Calculated properties

1. RhThSi3 in I4mm, tetragonal, (1 0 0)-oriented surface, d_slab = 4.2 Å: r²SCAN+SOC (remark: doubtful: it includes the strain energy of another functional's geometry) surface energy 1.4 J/m2
2. tungstenite (tungsten disulphide) in P63/mmc, hexagonal, 2D form, 1-layer slab: PW91 ionization energy 5.7 eV; vs experiment: WS2 (R3m): ionisation energy 5.74 eV (film, 1 layer)
3. MgLi2 in Cmcm, orthorhombic, (1 0 0)-oriented surface, d_slab = 9.8 Å: r²SCAN+D3(BJ) density of states within about 0.2 eV of the Fermi level 0.506 states/eV per atom
4. BAlIn2Sb2As2 in Amm2, orthorhombic: PET-OMAD-S (machine-learned potential) bulk modulus 59 GPa